Calculated properties

Calculations on rocksaline MgMoN<sub>2</sub> (-4.5% biaxial strain parallel to (10-10), zero out-of-plane strain) with DSH yield a theoretical minimum direct band gap of 2.160 eV.

With HISS, we obtain for KCoO<sub>2</sub> (P4/nmm) (remark: not the ground state) a magnetization M of 1.00 μ_B/atom.

Calculations on CaCdSe<sub>2</sub> (P4/mmm) with MACE-MPA-0 (machine-learned potential) (remark: without LO-TO splitting) yield an ω<sub>max</sub>(Γ) of 185 cm⁻¹.

With DFT-LDA, we obtain for BaP2O6 (P-31m) (on the lattice of RaP2O6) an average high-frequency dielectric constant of 3.261, a zero-frequency electronic refractive index (directional average) of 1.806 and a signed birefringence (n<sub>ε</sub> − n<sub>ω</sub>) of 0.026. In experiments on unstrained BaP2O6 (amorphous), the refractive index is 1.5899 (at 546.06 nm, melt-quenched glass).

Calculations on WGe<sub>2</sub> (P6<sub>2</sub>22) with SG4 yield an electronic DOS in a window of about ±0.4 eV centered on the Fermi energy of 0.309 states/eV per atom.

With DFT-LDA, we obtain for Na<sub>3</sub>TeF (Pm-3m) ((001)-plane biaxial strain: -2.4%) a strain energy per atom of 5.972 meV/atom and a ⟨σ<sub>∥</sub>⟩ (tension positive) of -2.207 GPa.

With MACE-MPA-0+D3(BJ) (machine-learned potential), we obtain for PtN<sub>2</sub>O<sub>2</sub> (R-3m) ((0001)-plane biaxial strain: +3%) (remark: doubtful: it relaxed to a cell whose proportions differ from the given one's by over 8%) a strain energy per atom of 18.59 meV/atom and a ⟨σ<sub>∥</sub>⟩ (tension positive) of 6.104 GPa.

With PET-OMAD-S (machine-learned potential), we obtain for Ta2O5 (C2/m) (at 6 GPa) an atomic volume of 13.0 Å3/atom. When Ta2O5 (Pmmm) at ambient pressure is measured, the volume is 12.73 Å³/atom (diffraction).

With optB88-vdW, we obtain for D019 WIr<sub>3</sub> (P6<sub>3</sub>/mmc) (remark: doubtful) an electronic DOS in a window of about ±0.2 eV centered on the Fermi energy of 0.562 states/eV per atom.

With DFT (PBEsol), we obtain for Pd<sub>3</sub>B (P6<sub>3</sub>22) a phonon-induced electrical resistivity parallel to the basal plane at 300 K of 11.19 uOhm cm, a phonon-limited resistivity along the c axis at 300 K of 8.127 uOhm cm, an electron-phonon coupling constant λ of 0.245 and an electron mean free path λ (300 K) of 12.61 nm. Experimentally, Pd3B (Pnma) has a resistivity of 10 μΩ cm (293 K).

With rMGGAC, we obtain for K<sub>3</sub>AuO<sub>2</sub> (Ibam) a theoretical band gap of 2.65 eV.

Calculations on NaGeSb (P6<sub>3</sub>mc) ((0001)-plane biaxial strain: +1%) with GW (G₀W₀@HSE06) yield a theoretical band gap of 0.51 eV.

Calculations on Zr<sub>2</sub>TaCN (C2) (at the lattice parameters of Zr<sub>2</sub>VCN) with hybrid DFT (HSE06) yield an electronic DOS in a window of about ±0.2 eV centered on the Fermi energy of 0.239 states/eV per atom.

Calculations on TaPd (P4/mmm) with DFT (r2SCAN) yield an atomic volume of 16.0 Å3/atom.

With Tersoff (force field), we obtain for lonsdaleite (C) an atomic volume of 5.7 Å3/atom. In the lab, it shows a volume of 5.66 Å³/atom (diffraction).

With DFT (PBEsol), we obtain for Y<sub>3</sub>Ru<sub>2</sub>In (P4/mmm) (remark: without LO-TO splitting) an ω<sub>max</sub>(Γ) of 218 cm⁻¹.